Simulation summary

In9SnBi2 intermetallic (space group No. 123), -1% (001) biaxial strain
functional: r²SCAN
lattice constant a: 4.542 Å
lattice constant c: 16.49 Å
density: 7.664 g/cm³
mean distance to the nearest neighbour: 3.236 Å
shortest distance from Sn to its first shell of neighbours: 3.212 Å
longest distance from Sn to its first shell of neighbours: 3.434 Å

CoNi4 (space group R-3m), +1.2% uniaxial strain along [0001]
functional: PBEsol
net moment: 0.83 μB/atom

Mn4Ir3PtSn4 (space group P-43m), spins up-up-down-down
functional: HSE06
net moment: 0.00 μB/atom

In4Al2Sb3As3 (space group P-4m2), -2.4% biaxial strain in the (001) plane
functional: M08-HX
onset of strong absorption (10 per μm): 3.746 eV
reflectance at 589 nm: 22.41 %
refractive index at 589 nm: 2.798
refractive index at 193 nm: 4.089
extinction coefficient at 193 nm: 2.464

Sn4GeSiC2 (space group No. 6), +3% axial strain in the [100] direction
functional: r²SCAN
longest distance from Sn to its first shell of neighbours: 2.926 Å
mean transverse strain: -0.844 %

magnesium mercury lead arsenide (MgHgPb2As4) (space group No. 82)
functional: HSE06
energy of formation: -0.08 eV/atom

ZrTaSnS6 (space group Cm), +1% biaxial strain in the (001) plane
functional: TM
density of states within about 0.2 eV of the Fermi level: 0.273 states/eV per atom

Ba2MnNiAs2N (space group P1), spins parallel
functional: r²SCAN
density of states within about 0.4 eV of the Fermi level: 0.293 states/eV per atom
spin polarisation near the Fermi level: 82.27 %
largest spin moment on one atom: 2.749 μB

manganese zinc gallium oxide (MnZnGa4O8) (space group No. 216)
functional: HSE03
computed band gap: 2.54 eV

GeHgS2 (space group No. 156)
functional: PBEsol
remark: without LO-TO splitting
top optical phonon: 393 cm-1

zirconium tin telluride (ZrSnTe4) (space group No. 36), +0.75% axial strain in the [010] direction
functional: rev-vdW-DF2
energy relative to the unstrained cell: 0.114 meV/atom
uniaxial stress, positive in tension: 0.168 GPa

Zn2Hg3SSe4 (space group No. 160)
functional: MACE-MPA-0 (machine-learned potential)
lowest optical phonon at the zone centre (negative if imaginary): 16.83 cm⁻¹

CuCo2Al3 (space group I4/mmm), +4.5% shear strain between [100] and [001]
functional: r²SCAN
density of states within about 0.4 eV of the Fermi level: 0.472 states/eV per atom
energy relative to the unstrained cell: 10.75 meV/atom
shear stress: 6.455 GPa

Ni (space group Pm-3n)
functional: PBEsol
density of states within about 0.2 eV of the Fermi level: 2.052 states/eV per atom
spin polarisation near the Fermi level: -78.76 %
largest spin moment on one atom: 0.580 μB
measured: Ni (Fm-3m): ordered moment = 0.62 μB (for Ni, neutron scattering)

tin silicide (SnSi2) (space group No. 191)
functional: PBEsol
density of states within about 0.2 eV of the Fermi level: 0.529 states/eV per atom
mean Fermi velocity: 11.82 10⁵ m/s
energy relative to the Pm structure: 224.1 meV/atom

W6PtRh (space group P4/mmm), +2% uniaxial strain along [001], other dimensions held
functional: r²SCAN
density of states within about 0.2 eV of the Fermi level: 0.859 states/eV per atom
energy relative to the unstrained cell: 7.100 meV/atom
uniaxial stress, positive in tension: 7.421 GPa